Computed values

## Sr2LaN2 in R-3m
DFT (r2SCAN) results
volume: 25.1 Å³ per atom

## InPb4Te5 in I4/mmm
G0W0 from r²SCAN results
narrowing of the bands at the Fermi level by G0W0 from r2SCAN: -5 %
occupied bandwidth by G0W0 from r2SCAN: 9.23 eV
quasiparticle weight Z at the Fermi level by G0W0 from r2SCAN: 0.736

## Zn2SrO3 in Pmn2_1
r²SCANh results
computed band gap: 2.95 eV

## ZnTi2B2 in Cmmm
DFT (r2SCAN) results
volume: 11.1 Å³ per atom

## Al3MoHf2 in P6_3/mmc
DFT (r2SCAN) results
volume: 17.5 Å³ per atom

## calcite-type AlBO3 in R-3c
hybrid DFT (HSE06) results
computed band gap: 7.97 eV

## Sc4GeTe4 in C2/m
r²SCAN+rVV10, quasi-harmonic to first order results
thermal expansion along c at 300 K by r2SCAN: 12.6 10⁻⁶/K

## Zr3Sc2N4 in P-3m1
DFT-PBEsol results
remark: the magnetic order is undecided
net magnetic moment: 0.04 μB per atom

## CdMg2Se3 in Cmc2_1
DFT (r2SCAN) results
bulk modulus: 50 GPa

## LuP3O9 in Cc
r²SCAN+rVV10 results
lowest optical vibration at Γ: 65 cm⁻¹
highest vibration at Γ, with the longitudinal shift: 1335 cm⁻¹

## Ni4AlSi3 in R3
G0W0 from r²SCAN results
lifetime of electrons at 2 eV by G0W0: 9.0 fs
inelastic mean free path of electrons at 2 eV by G0W0: 6.0 nm
inelastic mean free path of electrons at 5 eV by G0W0: 2.18 nm
lifetime of holes at 2 eV by G0W0: 11.0 fs
inelastic mean free path of holes at 2 eV by G0W0: 1.3 nm

## FeZnGe2O6 in C2/c
r²SCAN+U results
remark: without scattering by spins
lattice thermal conductivity along a at 300 K by the Boltzmann equation in r2SCAN+U: 4.50 W/(m K)
lattice thermal conductivity along b at 300 K by the Boltzmann equation in r2SCAN+U: 4.11 W/(m K)
lattice thermal conductivity along c at 300 K by the Boltzmann equation in r2SCAN+U: 5.95 W/(m K)
lattice thermal conductivity in its best direction at 300 K by the Boltzmann equation in r2SCAN+U: 7.23 W/(m K)
mean lattice thermal conductivity with one isotope of each element at 300 K by the Boltzmann equation in r2SCAN+U: 5.10 W/(m K)

## InLuO3 in Ibca, temperature: 300
DFT (r2SCAN) results
lattice thermal conductivity in its best direction at 300 K by the Boltzmann equation in r2SCAN: 10.97 W/(m K)
mean lattice thermal conductivity with one isotope of each element at 300 K by the Boltzmann equation in r2SCAN: 10.38 W/(m K)
share of the heat-carrying phonons' scattering that is by four-phonon collisions at 300 K by the Boltzmann equation in r2SCAN: 2.9 %
free path beyond which half of the heat is carried at 300 K by the Boltzmann equation in r2SCAN: 114.7 nm
lattice thermal conductivity along a at 300 K by the Boltzmann equation in r2SCAN: 10.97 W/(m K)
lattice thermal conductivity along b at 300 K by the Boltzmann equation in r2SCAN: 10.43 W/(m K)

## Cs3P2 in C2/c
HSEsol results
computed band gap: 0.24 eV

## zirconium carbosulfide MAX phase in P6_3/mmc
DFT (r2SCAN) results
formation energy: -1.55 eV per atom

## KScGe2O6 in C2/c, (22-1) surface
DFT (r2SCAN) results
surface energy: 0.84 J/m²

## γ-TiAl in P4/mmm
DFT-PBEsol results
density: 3.94 g/cm³
energy above competing phases: -24 meV/atom
states at Fermi level: 0.90 per eV per atom
experiment: TiAl (L1_0, P4/mmm): density = 3.89 g/cm³

## apatite-type SVAP
DFT (r2SCAN) results
volume: 15.3 Å³ per atom

## Zn2Al2S5 in C2, temperature: 300, grain: 20
Boltzmann equation in r²SCAN results
mean lattice thermal conductivity at 300 K by the Boltzmann equation in r2SCAN: 9.03 W/(m K)
lattice thermal conductivity in its worst direction at 300 K by the Boltzmann equation in r2SCAN: 8.26 W/(m K)
ratio of the best direction's lattice thermal conductivity to the worst's at 300 K by the Boltzmann equation in r2SCAN: 1.26
mean width of the phonons, as a share of their frequency, at 300 K by the Boltzmann equation in r2SCAN: 1.24 %
share of the lattice thermal conductivity that is tunnelling between modes at 300 K by the Boltzmann equation in r2SCAN: 1.00 %
mean lattice thermal conductivity in r2SCAN at 300 K in grains of 20 nm: 1.61 W/(m K)

## (031) Al5Cu5Sr2 surface in Amm2
DFT (r2SCAN) results
surface energy: 1.15 J/m²

## BaCu2S2 in I4/mmm
an optimally tuned hybrid with spin-orbit coupling results
computed band gap: 1.61 eV
experiment: BaCu2S2 (α, Pnma): band gap = 2.3 eV

## HfCa4N4 in P-1
DFT (r2SCAN) results
lattice thermal conductivity along a at 300 K by the Boltzmann equation in r2SCAN: 7.24 W/(m K)
lattice thermal conductivity along b at 300 K by the Boltzmann equation in r2SCAN: 6.97 W/(m K)
lattice thermal conductivity along c at 300 K by the Boltzmann equation in r2SCAN: 6.04 W/(m K)
free path beyond which half of the heat is carried at 300 K by the Boltzmann equation in r2SCAN: 58.0 nm
mean lattice thermal conductivity with one isotope of each element at 300 K by the Boltzmann equation in r2SCAN: 6.89 W/(m K)
share of the heat-carrying phonons' scattering that is by four-phonon collisions at 300 K by the Boltzmann equation in r2SCAN: 2.8 %

## NaZnSO4F in C2/c
DFT (r2SCAN) results
net magnetic moment: 0.00 μB per atom

## WTa8 in I4/mmm
DFT (r2SCAN) results
formation energy: -0.02 eV per atom

## CsBiMo2O8 (cesium bismuth molybdate) in P2/c, temperature: 600, bands: hse06, carriers: electrons, doping: 19
perturbation theory (r²SCAN) results
electronic permittivity, as AMSET was given it: 4.0

## Dy2Pd2In in P4/mbm
DFT (r2SCAN) results
resistivity at 300 K: 34.1 μΩ cm

## alpha-barium pentafluoroaluminate
DFT (r2SCAN) results
lattice thermal conductivity in its best direction at 300 K by the Boltzmann equation in r2SCAN: 1.90 W/(m K)

## cubic double perovskite lead magnesium tungstate
DFT (r2SCAN) results
net magnetic moment: 0.00 μB per atom

## MnCu2Se4 in Imma
DFT (r2SCAN) results
largest atomic moment: 3.31 μB
magnetisation: 0.23 T
size of the spin polarisation at Fermi level: 29 %
lead of parallel spins over the best other order: 17 meV per magnetic atom

## Na3GeTe3 in P2_1/c
r²SCANh results
volume: 32.0 Å³ per atom

## GaAl3N4 in Pm
hybrid DFT (HSE06) results
computed least direct gap: 4.95 eV
computed band gap with spin-orbit coupling: 4.95 eV
density: 4.04 g/cm³
energy above competing phases: 4 meV/atom
experiment: Al0.75Ga0.25N (alloy, wurtzite, P63mc): band gap = 5.25 eV (film, 300 K, deep-UV photoluminescence); GaAl3N4 (alloy, P63mc): band gap = 5.2 eV (film, doped, 295 K, photoluminescence)

## RbNaTa2O6 in Amm2
DD-RSH-CAM with spin-orbit coupling results
computed band gap: 4.58 eV